Simulation summary

CdHgSeTe (No. 6), +1.6% axial strain along [001] at fixed cross-section | PBEsol (remark: without LO-TO splitting) | highest Γ-point phonon frequency 166 cm-1
HgAl2Se2Te2 (C2) | PBEsol (remark: without LO-TO splitting) | highest Γ-point phonon frequency 354 cm-1
MoBr₃ (No. 167) | PBEsol (remark: not the ground state; without LO-TO splitting) | highest Γ-point phonon frequency 221 cm-1
SnGeSiO₆ (No. 149) | SevenNet-l3i5 (machine-learned potential) (remark: without LO-TO splitting) | highest Γ-point phonon frequency 718 cm-1
ScW₂B₆ (No. 191) | PET-OMat-S (machine-learned potential) (remark: without LO-TO splitting) | highest Γ-point phonon frequency 842 cm-1
W₄Nb₂C₃Si₃ (No. 156) | PET-MAD-S 1.6 (machine-learned potential) (remark: without LO-TO splitting) | highest Γ-point phonon frequency 724 cm-1
Sn5GeSi3C (Cm), -4.5% biaxial strain in the (001) plane, other dimensions held | PBEsol (remark: without LO-TO splitting) | highest Γ-point phonon frequency 592 cm-1
In₂Al₄P₃As₃ (No. 156) | GFN1-xTB (tight binding) (remark: without LO-TO splitting) | highest Γ-point phonon frequency 424 cm-1
NiAs-type AlAs, biaxially strained by +2.4% in the (0001) plane | LDA (remark: without LO-TO splitting) | highest Γ-point phonon frequency 408 cm-1; vs experimental value: unstrained AlAs (zinc blende, F-43m): highest zone-centre phonon 363 cm⁻¹ (Raman)
GaPSe₄ (No. 112) | rVV10 (remark: without LO-TO splitting) | highest Γ-point phonon frequency 404 cm-1
In₄GaAs₅ (No. 44), -3% [100] uniaxial strain | PET-OMAD-S (machine-learned potential) (remark: without LO-TO splitting) | highest Γ-point phonon frequency 243 cm-1; vs experimental value: unstrained In0.8Ga0.2As (alloy, F-43m): highest zone-centre phonon 250 cm⁻¹ (far-infrared reflectivity)
KYTe₂ (No. 160) | PBEsol (remark: without LO-TO splitting) | highest Γ-point phonon frequency 186 cm-1